Computed values

Ca2SbI (space group P3m1, trigonal) was studied in GGA-PBEsol, where its bulk modulus B equals 28 GPa. Within GGA-PBEsol, A15 Nb3Ga (space group Pm-3n) is found to have a volume per atom of 16.8 Å^3/atom. Experimentally, Nb3Ga (Pm-3n) has a volume of 17.21 Å³/atom (diffraction). platinum indium phosphide (Pt5InP) (space group P4/mmm, tetragonal) (+1.5% biaxial strain in the (001) plane, other dimensions held) was studied in MACE-MPA-0 (machine-learned potential), where its ΔE vs. the undeformed cell equals 9.561 meV atom⁻¹ and its average in-plane stress (tensile positive) equals 6.091 GPa. Within AM05, K2SrNiN6O12 (space group Fm-3, cubic) (at 4.5 GPa) is found to have a net spin moment of 0.09 μ_B/atom.